Calculated properties

We ran N12 on C16H10ZnN4O2 [P-1] (at p = 6 GPa) and found that its theoretical direct band gap is 2.240 eV.
When C6H14N4O6 [P21/c] ((100) in-plane biaxial strain of +3%) is calculated with r2SCAN+D3(BJ), the strain energy is 1.032 meV/atom and the mean in-plane normal stress in the tension-positive convention is 0.652 GPa.
When C7H11NO5 [P-1] (+2% [010] uniaxial strain, lateral dimensions fixed) is calculated with HSE06+D3(BJ) (remark: doubtful), the electron band mass is 6.20 m_0.
When Rb3CsP2F10 [Pmm2] is calculated with GGA-PBEsol, the volume is 19.5 Å3/atom.
When Al3Zn2NiY3 [P-62m] (uniaxial [0001] strain of -1%) is calculated with HSE, the DOS near EF (about ±0.2 eV) is 0.418 states/eV per atom.
We ran r2SCAN+D3(BJ) on SnHf4S9Te [P3m1] and found that its DOS near EF (about ±0.4 eV) is 0.141 states/eV per atom.
We ran r²SCAN on GaAgTe2 [Amm2] and found that its length of lattice vector a is 8.930 angstrom, its cell length b is 8.833 angstrom, its c-axis length is 12.64 angstrom, its volumetric mass density is 5.766 g/cc, its mean distance to the closest neighbouring atom is 2.663 angstrom and its shortest Ga–neighbor distance in the first coordination shell is 2.615 angstrom. When GaAgTe2 (chalcopyrite, I-42d) is measured, the density is 6.05 g/cm³ (X-ray).
We ran MACE-MPA-0 (machine-learned potential) on Cd3WN4 [I-42m] and found that its lowest zone-center optical phonon frequency (negative if imaginary) is 83.66 1/cm.
We ran HSE03 on Ti12CO3N2 [Cmm2] (at p = 7.5 GPa) and found that its theoretical energy band gap is 0.00 eV.
When Ni2F5 [C2/c] is calculated with GGA-PBEsol, the volume is 10.5 Å3/atom.
We ran HISS on Pd5Ag2Cu2Sn3 [Imm2] (+2.4% uniaxial strain along [001], other dimensions held) and found that its theoretical energy band gap is 0.00 eV.
We ran r²SCAN on W5Ti [C2/m] and found that its θD^el is 361.6 K.
We ran DFT-LDA on CSi4 [I41/amd] (remark: doubtful: it includes the strain energy of another functional's geometry) and found that its E_form is 0.24 eV atom⁻¹.
When YSiNO2 [Imma] is calculated with HSE, the volume is 9.4 Å3/atom. In experiments on YSiNO2 (Cmcm), the volume is 12.95 Å³/atom (diffraction).
We ran DD-PBE0 on Rb3KCu2Sb2 [Pm] and found that its theoretical direct band gap is 1.940 eV.
We ran PET-OMat-S (machine-learned potential) on SnCo4Fe3 [P4/mmm] and found that its elastic stiffness constant C44 is 107.3 GPa, its Voigt-Reuss-Hill Poisson ratio ν_VRH is 0.326, its polycrystalline longitudinal sound velocity is 5.315 km s⁻¹, its aggregate shear-wave velocity VS is 2.699 km s⁻¹ and its θD^el is 388.3 K.
When Al3Zn3Ag2 [R32] is calculated with r2SCAN+SOC, the volume is 15.8 Å3/atom.
When Cu2InAlO4 [P2/m] (+1% biaxial strain in the (100) plane) is calculated with HSE, the theoretical direct band gap is 2.155 eV.
When PdAuSn4 [P4/mmm] is calculated with r²SCAN (remark: without LO-TO splitting), the highest phonon wavenumber at q = 0 (without LO–TO splitting) is 148 1/cm.
When C6H6BIO2 [P-1] is calculated with r2SCAN+D3(BJ), the electron band mass is 1.76 m_0.
We ran r²SCAN on CdZnK6H10 [I-42m] and found that its mh* (harmonic average over directions) is 2.179 m_0.
We ran GGA-PBEsol on PtTa2Si2 [Immm] and found that its θD^el is 393.9 K.
When cubic CaSiO3 perovskite (-4.5% [001] uniaxial strain, lateral dimensions fixed) is calculated with HSE, the electron band mass is 0.41 m_0.
When TaZrScO6 [P42nm] (applied [001]–[110] shear of +1.5%) is calculated with r²SCAN, the mean distance to the closest neighbouring atom is 2.018 angstrom, the shortest Sc–neighbor distance in the first coordination shell is 2.103 angstrom and the longest Sc–neighbour distance in the first coordination sphere is 2.142 angstrom.